Calculated properties

CuTi2S4 (I41/amd) was studied in PBE (remark: doubtful), where its density of states within about 0.4 eV of the Fermi level equals 0.480 states/eV per atom.

CaInAlO4 (No. 160) was studied in PBE, where its mean electron effective mass equals 0.33 electron masses.

The Sn(As) defect in arsenopyrite (FeAsS) (8.33% Sn substitution) was studied in PBEsol, where its lattice constant a equals 5.690 Å, its lattice constant b equals 5.614 Å, its lattice constant c equals 5.707 Å, its mean distance from the doped site to its 4 nearest neighbours equals 2.490 Å and its change in volume per atom equals 1.487 %.

Within PBEsol, Ag6InSn (No. 123) is found to have a volume of 17.7 Å³ per atom.

Within SevenNet-l3i5+D3(BJ) (machine-learned potential), the (010) surface of CdZn2O3 (No. 44) (15.0 Å thick layer) is found to have a surface energy of 1.14 J/m².

Within PBEsol, the neutral V(Bi) defect in BiCu (No. 194) (supercell size: 32 atoms, chemical potential limit: Bi-rich) (remark: doubtful: it includes the strain energy of another functional's geometry) is found to have a formation energy of 1.59 eV.

The (100) surface of SiO2 (No. 141) (7.0 Å thick layer) was studied in PBEsol, where its surface energy equals 1.32 J/m². Experiment gives SiO2 (phase not stated) a mean surface energy of 0.3 J/m².

Within PBEsol, tetragonal SrTiO3 (I4/mcm) is found to have a shear modulus (Hill average) of 79.26 GPa, a Young's modulus (Hill average) of 207.6 GPa, an elastic constant C11 of 318.8 GPa, an elastic constant C12 of 92.38 GPa, an elastic constant C13 of 119.3 GPa and an elastic constant C33 of 341.2 GPa. Measurements on SrTiO3 (Pm-3m) find a shear modulus of 115 GPa and a Young's modulus of 285 GPa.

Within optB88-vdW, a neutral N vacancy (next to 3 Sc and 3 Y) in YSc2InN4 (R3m) (32-atom cell, from the pure elements) (remark: doubtful: it includes the strain energy of another functional's geometry) is found to have a formation energy of 4.79 eV.

N substituting for O (site 2 of 3) in In2Si2O7 (C2/m) (14.3% N) was studied in LDA, where its lattice constant a equals 6.595 Å, its lattice constant b equals 8.612 Å, its lattice constant c equals 4.753 Å, its mean distance from the doped site to its 2 nearest neighbours equals 1.664 Å and its change in volume per atom equals 1.857 %.

The (100) surface of TiAl4 (No. 12) (3.6 Å thick layer) was studied in r²SCAN+rVV10 (remark: doubtful: it includes the strain energy of another functional's geometry), where its surface energy equals 1.72 J/m².

Within MACE-MPA-0 (machine-learned potential), the Sn(Ga) defect (site 3 of 6) in Ga3AsSb2 (No. 6) (sublattice concentration 1/12) is found to have a substitution energy of 0.53 eV.